formula & symmetry & case & functional & remark & result & measured \\
\hline
rhombohedral Hf2BeC2 & R3m, #160 & (01-18) slab & r²SCAN & - & surface energy per unit area 2.51 J/m2 & - \\
PbHg2Te4 & I-4 & - & r²SCAN+rVV10 & - & bulk modulus 29 GPa & - \\
α-KNO3 & - & - & r²SCAN & - & volumetric mass density 2.16 g/cm3; energy above the lowest-energy combination of other phases -145 meV atom⁻¹; crystal binding energy relative to isolated atoms 3.87 eV/atom & density 2.109 g/cm³ (orthorhombic, 289 K), cohesive energy 1804.1 kJ/mol (enthalpy of atomisation at 298.15 K) \\
orthorhombic PdHfO4 & Imma, #74 & - & r²SCAN & - & volume 11.4 Å³ per atom & - \\
NiCr2O7 & P21 & (001) surface & r²SCAN+U & - & ionisation energy 8.45 eV & - \\
orthorhombic Hf2SnO6 & Pbcn, #60 & - & r²SCAN & - & volumetric mass density 8.68 g/cm3; energy above the lowest-energy combination of other phases 39 meV atom⁻¹; crystal binding energy relative to isolated atoms 6.79 eV/atom & - \\
chalcopyrite MgGeP2 & - & - & HSE & - & calculated smallest direct band-gap energy E_g,dir 2.11 eV; volumetric mass density 2.99 g/cm3; energy above the lowest-energy combination of other phases 3 meV atom⁻¹ & MgGeP2 (sphalerite, F-43m): band gap 2.0 eV, density 2.92 g/cm³ (298 K, X-ray) \\
orthorhombic Ca5YPbCBiO & Pmmm, #47 & (001) slab & r²SCAN & - & surface energy per unit area 0.94 J/m2 & - \\
monoclinic CaNiCo2O6 & Cm, #8 & - & r²SCAN & - & formation energy -1.69 eV/atom & - \\
rhombohedral NaBaTiNbO6 & R3m, #160 & - & r²SCAN+rVV10 & - & formation energy -3.11 eV/atom & - \\
cubic AlSb & Pa-3, #205 & - & r²SCAN+rVV10 & - & volumetric mass density 4.62 g/cm3; energy above the lowest-energy combination of other phases 118 meV atom⁻¹; crystal binding energy relative to isolated atoms 3.39 eV/atom & AlSb (cubic, F-43m): density 4.26 g/cm³ (298 K); AlSb (zincblende, F-43m): cohesive energy 165 kcal/mol \\
YPd2Sn & Fm-3m & - & GGA-PBEsol & - & volume 18.7 Å³ per atom & volume 18.81 Å³/atom (diffraction) \\
triclinic FeRh15O24 & P1, #1 & - & r²SCAN+U & - & bulk modulus 254 GPa & - \\
tetragonal Ta2BeB2 & P4/mbm, #127 & (211) slab & r²SCAN & - & surface energy per unit area 2.88 J/m2 & - \\
triclinic Sc(C2H3O3N2)(OH)F & P-1, #2 & - & HSE & without LO-TO splitting & maximum zone-center phonon frequency (no LO-TO splitting) 3743 cm-1 & - \\
tetragonal K2TlCo8Te8 & P4/mmm, #123 & - & r²SCAN & - & volumetric mass density 5.95 g/cm3; energy above the lowest-energy combination of other phases 110 meV atom⁻¹; crystal binding energy relative to isolated atoms 3.35 eV/atom; density of states at the Fermi level 0.31 per eV per atom & - \\
orthorhombic Ba(IO3)2 & Pbcn, #60 & - & r²SCAN+rVV10 & - & volume 16.4 Å³ per atom & - \\
orthorhombic BiTaOF6 & Aem2, #39 & - & r²SCANh & without LO-TO splitting & maximum zone-center phonon frequency (no LO-TO splitting) 986 cm-1 & - \\
hexagonal LiBeP & P63mc, #186 & (11-20) slab & r²SCAN+rVV10 & - & surface energy per unit area 1.11 J/m2 & - \\
rhombohedral ScHfN2 & R-3m, #166 & - & G₀W₀@r²SCAN & - & G0W0 electron lifetime at 2 eV 6.8 fs; electron inelastic mean free path λ at 2 eV in the G0W0 approximation 5.7 nm; electron inelastic mean free path λ at 5 eV in the G0W0 approximation 0.6 nm; G0W0 quasiparticle lifetime of holes 2 eV below the Fermi level 5.5 fs; hot-hole inelastic mean free path λ_h at 2 eV from one-shot GW 4.3 nm & - \\
tetragonal Ta2W3Sb2 & I4/mmm, #139 & - & r²SCAN & - & formation energy 0.01 eV/atom & - \\
monoclinic CuSeCl5 & C2, #5 & temperature: 300, bands: hse06, carriers: electrons, doping: 19 & phonons at Γ and the response to a field (r²SCAN+U+rVV10) & - & total (electronic + ionic) dielectric constant passed to AMSET 13.2; effective PO phonon energy ħω_PO 31 meV & - \\
orthorhombic BaCuO2 & Cmcm, #63 & start: r²SCAN & G₀W₀@r²SCAN & - & r2SCAN+G0W0 band gap 1.90 eV; minimum direct quasiparticle gap within a single spin channel (G_0W_0, r²SCAN starting point) 1.94 eV; energy separation between spin-up and spin-down conduction band edges from one-shot GW on r2SCAN 0.00 eV; VBM spin splitting from G0W0 with an r2SCAN starting point 0.00 eV & - \\
rhombohedral NaBiFeNbO6 & R3, #146 & - & r²SCAN+U & - & volumetric mass density 6.37 g/cm3; energy above the lowest-energy combination of other phases 36 meV atom⁻¹ & - \\